## MoNi₃Al₂ (P4/mmm, No. 123)
DFT (PBEsol) results
volume: 12.0 Å³/atom

## Ga₂AlInP₄ (Amm2, No. 38)
DFT (PBEsol) results
remark: without LO-TO splitting
highest zone-center phonon frequency: 413 cm-1

## MgIr₂Sn₂ (P3̄m1, No. 164)
DFT (PBEsol) results
bulk modulus: 139 GPa

## Ti₂InSi (P4/mmm, No. 123)
PET-OMat-S (machine-learned potential) results
elastic constant C11: 189.0 GPa
elastic constant C12: 66.91 GPa
elastic constant C13: 70.71 GPa
elastic constant C33: 195.3 GPa
elastic constant C44: 57.50 GPa

## ZnCuSi (F4̄3m, No. 216)
HSE06 hybrid DFT results
remark: doubtful: it includes the strain energy of another functional's geometry
formation energy: 0.13 eV/atom

## B2 AlCo (Pm3̄m, No. 221)
DFT-LDA results
remark: doubtful
density of states within about 0.4 eV of the Fermi level: 0.497 states/eV per atom

## calcium metaniobate (C2/m, No. 12), +0.5% equibiaxial strain in (001)
MACE-MPA-0 (machine-learned potential) results
volume: 14.5 Å³/atom
observed: unstrained CaNb2O6 (Pbcn): volume = 12.41 Å³/atom (diffraction)

## BaZnGaSn2 (I-4m2)
r2SCAN meta-GGA results
resistivity times mean free path, ρλ (along c): 114.1 10⁻¹⁶ Ω m²

## BaZn₂Si₂ (I4/mmm, No. 139)
DFT-LDA results
density of states within about 0.2 eV of the Fermi level: 0.178 states/eV per atom

## YGa₂Ge₂ (P3̄m1, No. 164)
DFT (PBEsol) results
bulk modulus: 73 GPa

## Zr₃Au₃Cu₂ (P6̄2m, No. 189)
r2SCAN meta-GGA results
volume: 18.0 Å³/atom

## BAl₄As₄Sb (I4̄m2, No. 119)
PET-MAD-S 1.6 (machine-learned potential) results
lowest optical phonon at the zone centre (negative if imaginary): 62.88 cm⁻¹

## GaPbIO₆ (P312, No. 149), -0.5% equibiaxial strain in (0001)
evGW0@r2SCAN results
calculated band gap: 4.41 eV

## BaBiO₂I (I4mm, No. 107)
AM05 results
volume: 24.6 Å³/atom
observed: BaBiO2I (Cmcm): volume = 24.69 Å³/atom (diffraction)

## Ti4IrAu (P4/mmm)
DFT (PBEsol) results
remark: without LO-TO splitting
highest zone-center phonon frequency: 337 cm-1

## SrCaAu₂Ga₂ (P3̄m1, No. 164), uniaxial ε_[11̄00] = +1.5%, ε⊥ = 0
HSE06 hybrid DFT results
density of states within about 0.2 eV of the Fermi level: 0.441 states/eV per atom
energy relative to the unstrained cell: 1.658 meV/atom
uniaxial stress, positive in tension: 1.584 GPa